Calculated properties

When trigonal Zn₆Se₂STe₃ (No. 157) is calculated with WC, the calculated band gap is 0.62 eV. When the rhombohedral TiSiC₂(112̄0) surface (No. 160) (d_slab = 4.8 Å) is calculated with PBE, the mean distance to the nearest neighbour is 1.885 Å, the distance between the film's outermost nuclei is 3.350 Å and the shortest distance between two atoms is 1.810 Å. When orthorhombic CaZrO₃ (calcium zirconate) (No. 74) is calculated with SevenNet-l3i5 (machine-learned potential), the formation energy is -3.23 eV/atom. Experimentally, CaZrO3 (Pnma) has a formation enthalpy of -1767 kJ/mol (298 K, Kubaschewski's thermochemical tables). When monoclinic IrCoSi₂ (No. 4) is calculated with PBE, the shortest distance between two atoms is 2.343 Å. We ran r2SCAN on the NiAs-type vanadium phosphide(112̄0) surface (d_slab = 11.0 Å) and found that its density of states within about 0.2 eV of the Fermi level is 0.854 states/eV per atom. We ran r2SCAN on SnO2 (I-42d) (remark: doubtful: it includes the strain energy of another functional's geometry) and found that its formation energy is -1.45 eV/atom. In experiments on SnO2 (rutile, P42/mnm), the formation enthalpy is -138.8 kcal/mol. We ran EAM (force field) on monoclinic Au₃Ag (No. 12) and found that its volume is 16.8 Å³/atom. We ran HSE06 on a two-dimensional (2D) nanosheet of rhombohedral Zn₂PBr (No. 160) (1 monolayer) (remark: doubtful) and found that its electron affinity is 3.30 eV.